sulvanite NbCu3Te4 was studied in DD-r²SCANH with spin-orbit coupling, where its calculated band gap equals 1.6 eV. Y3Pd4Ga7 in Immm was studied in r2SCAN meta-GGA, where its energy of formation equals -0.8 eV/atom. Within r2SCAN meta-GGA, salesite basic copper iodate is found to have a density of 4.85 g/cm³, an energy above competing phases of -8 meV/atom and a cohesive energy of 3.29 eV/atom. In the lab, it shows a density of 4.888 g/cm³ (salesite, single crystal, calculated from X-ray cell). RbCu2VO5 in P4mm was studied in a study of an altermagnet's splitting in HSE06 (with r²SCAN's k-mesh correction), where its mean altermagnetic splitting in HSE06 equals 0.150 eV. BaLiAs in P-6m2, no. 187 was studied in r²SCAN+rVV10, where its net moment equals 0.0 μB/atom. Within PBE+U, lithium cobalt phosphate in Pc, no. 7 is found to have a volume of 13 Å³/atom. When LiCoPO4 (Pnma) is measured, the volume is 10.16 Å³/atom (298 K, diffraction). Within HSE06 with spin-orbit coupling, ZnNa2SiTe4 in I-42m, no. 121 is found to have a calculated band gap of 1.1 eV. SrMgSiS4 in I-4 was studied in r²SCAN+rVV10, where its net moment equals 0.0 μB/atom. Within r2SCAN meta-GGA, AlGaTe5 in I-4, no. 82 is found to have an energy of formation of -0.3 eV/atom. Rb3Fe2S4 in P21/m was studied in r2SCAN meta-GGA, where its density equals 3.25 g/cm³ and its cohesive energy equals 3.67 eV/atom. KInC2N4 in C2/c, no. 15 was studied in HSE06 hybrid DFT, where its calculated least direct gap equals 4.09 eV. RhIr3S6 in Pc was studied in r2SCAN meta-GGA, where its energy of formation equals -0.5 eV/atom. Within r²SCAN+U, FeCsSi2O6 in P1, no. 1 is found to have a calculated band gap of 3.5 eV. Sm(OH)2Br in P21/m was studied in vdW-DF-cx, where its energy of formation equals -2.1 eV/atom. Within HSE06 with spin-orbit coupling, KCuSe in P63/mmc is found to have an excess of the least direct gap over the band gap by HSE06 with spin-orbit coupling of 0.00 eV and a narrowing of HSE06's band gap by spin-orbit coupling of 0.04 eV. Within r2SCAN meta-GGA, BiNiCa in Pnma, no. 62 is found to have a density of 7.73 g/cm³, an energy above competing phases of 122 meV/atom, a cohesive energy of 3.51 eV/atom and a states at Fermi level of 0.57 per eV per atom. Ca5S4Br2 in P-3m1, no. 164 was studied in r²SCAN+rVV10, where its density equals 2.92 g/cm³, its energy above competing phases equals 45 meV/atom and its cohesive energy equals 4.78 eV/atom. Within r2SCAN meta-GGA, Be15Cu2Sc2 in R-3m, no. 166 is found to have an energy of formation of -0.2 eV/atom. Within r²SCAN+rVV10, Tl2TeSe4 in C2/m, no. 12 is found to have a calculated least direct gap of 0.59 eV. Tl2C6S in P-3m1, no. 164 was studied in r²SCAN+rVV10, where its energy of formation equals -0.1 eV/atom. Within HSEsol, Zr2I3Br3 in P-62m, no. 189 (non-spin-polarized) is found to have a calculated band gap of 1.0 eV. Within rev-vdW-DF2, SiI2 in P-1 is found to have a density of 4.17 g/cm³ and an energy above competing phases of 210 meV/atom. AuAgSr2P2 in Pmma, no. 51 was studied in r²SCAN+rVV10, where its net moment equals 0.0 μB/atom. AgSrAs in P63/mmc, no. 194 was studied in r2SCAN meta-GGA, where its density equals 6.01 g/cm³, its energy above competing phases equals -62 meV/atom and its cohesive energy equals 3.43 eV/atom. Within r²SCAN+U, BaCrC2O6 in I4/m, no. 87 is found to have an energy of formation of -2.1 eV/atom. FeRh2As in I4/mmm was studied in r2SCAN meta-GGA, where its net moment equals 1.0 μB/atom. Gd2CCl2 in P-3m1, no. 164 was studied in DFT (PBE), where its largest atomic moment equals 6.88 μB, its magnetisation equals 1.30 T and its lead of parallel spins over the best other order equals 0.0 meV per magnetic atom. Cu3AgS5 in R3m, no. 160 was studied in r2SCAN meta-GGA, where its energy of formation equals -0.2 eV/atom. Fe2Mn5Cd2S10 in C2, no. 5 was studied in r²SCAN+rVV10, where its volume equals 22 Å³/atom. Na2GeSi in C2/c, no. 15 (non-spin-polarized) was studied in r2SCAN meta-GGA, where its energy of formation equals -0.1 eV/atom. Within r²SCAN+U, NiMgTl2F6 in P4/mmm, no. 123 is found to have a net moment of 0.0 μB/atom. Within r2SCAN meta-GGA, GaSi3P in Cc, no. 9 is found to have an energy of formation of -0.1 eV/atom.